compound  symmetry  system  observed  method  remark  result
alpha-GeTe  R3m  -  band gap = 0.6 eV (distorted rock salt)  HSE06  -  calculated widest gap near the Fermi level 0.768 eV; calculated gap between filled and empty levels 0.768 eV
Al$_4$ZrTiO$_{10}$  #38  neutral V$_\text{O}$ center (next to 2 Al and 2 Zr), vs. pure elements, 48 atoms/cell  -  r2SCAN+D3(BJ)-ATM  -  formation energy 6.45 eV
Fe5Ni  C2/m  (010) surface, 3.6 Å film  -  EAM (force field)  not the ground state  surface energy 1.73 J/m²
Zr$_2$TiPdNi$_3$As$_4$  #1  neutral H$_\text{i}$ center, vs. pure elements, 33 atoms/cell  -  vdW-DF3-opt2  doubtful: it includes the strain energy of another functional's geometry  formation energy 0.54 eV
1T-vanadium disulfide  -  -  a = 3.231, c = 5.709 Å (powder, 5 K, synchrotron X-ray diffraction)  r2SCAN+D3(BJ)  -  lattice constant a 3.245 Å; lattice constant c 5.704 Å
NaLiCaMgBr$_6$  #146  -  -  HSE06  -  volume 27.9 Å³ per atom
TaWMo2N4  P-3m1  Ti substituting for Mo, 1 in 8  -  SevenNet-0 (machine-learned potential)  -  substitution energy -2.21 eV
TiTaCN  #160  (11$\bar{2}$0) surface plane, film 4.6 angstroms in thickness  -  BEEF-vdW  -  work function 4.11 eV
ordered InCl$_{0.6}$I$_{0.4}$  #12  (100) surface plane, film 19.0 angstroms in thickness  -  HSE03  -  calculated smallest direct gap 2.104 eV
PtNi2CuAl4  P4mm  Cd substituting for Al (next to 6 Al and 8 Ni), 1 in 16  -  r2SCAN+SOC  -  substitution energy 1.59 eV
Ti2NbSn  Cmcm  (001) surface, 7.1 Å film  -  MS-B86bl  -  work function 4.16 eV
Pt$_3$Se$_4$  #166  neutral C$_\text{i}$ center, supercell size: 28 atoms  -  HSE03  -  density of states within about 0.4 eV of the Fermi level 0.289 states/eV per atom
In$_2$Al$_2$PSb$_2$As  #35  -  -  r2SCAN  -  hole mass (harmonic mean over directions) 0.148 m_e; shear modulus (Hill average) 31.82 GPa; Young's modulus (Hill average) 80.98 GPa; energy of mixing from In2Al2PAs3 and In2Al2PSb3 in the Cmm2 structure 18.94 meV/atom; Poisson's ratio (Hill average) 0.273; Vickers hardness (empirical estimate) 4.804 GPa
scandium aluminate (ScAlO$_3$)  -  slab cut parallel to the (010) plane, with a thickness of about 8 Å, orientation given in the ordered crystal's own axes  -  SOGGA  -  ionization potential 5.36 eV
NaLiMnBr2Cl2  Pm  -  -  r2SCAN  -  transverse speed of sound in a polycrystal 2.011 km/s; elastic Debye temperature 230.6 K
Sc$_5$Zn$_4$Al  #123  (110) surface plane, film 9.3 angstroms in thickness  -  r2SCAN  -  density of states within about 0.2 eV of the Fermi level 1.082 states/eV per atom
Ga$_3$Al$_3$Sb$_2$PAs$_3$  #8  -  -  vdW-DF2  -  volume 26.9 Å³ per atom
YBiMo$_2$N$_6$  #15  -  -  HSE06  -  median energy of the optical transitions 5.564 eV
RuCoPbO6  P312  (11-20) surface, 7.6 Å film  -  r2SCAN  doubtful  density of states within about 0.2 eV of the Fermi level 0.252 states/eV per atom; spin polarisation near the Fermi level -65.78 %; largest spin moment on one atom 1.902 μB
La$_2$Ti$_3$MnB$_4$  #21  -  -  r2SCAN  doubtful: it includes the strain energy of another functional's geometry  formation energy -0.14 eV per atom
TaBSe  #166  neutral V$_\text{Ta}$ center, supercell size: 24 atoms  -  rVV10  -  density of states within about 0.4 eV of the Fermi level 0.315 states/eV per atom
Ti$_3$VCo$_4$  #123  -  -  PBEsol  -  elastic constant C13 154.2 GPa; elastic constant C33 255.7 GPa; elastic constant C44 69.78 GPa; largest spin moment on one atom 1.080 μB; Poisson's ratio (Hill average) 0.351; longitudinal speed of sound in a polycrystal 6.176 km/s
Na$_6$MgSn$_2$  #12  (001) surface plane, film 9.2 angstroms in thickness  -  r2SCAN+SOC  -  ionization potential 2.80 eV
Pd$_{16}$AgAu  #12  -  -  r2SCAN  -  mean distance from Au to its 12 nearest neighbours 2.792 Å; mean distance from Ag to its 12 nearest neighbours 2.789 Å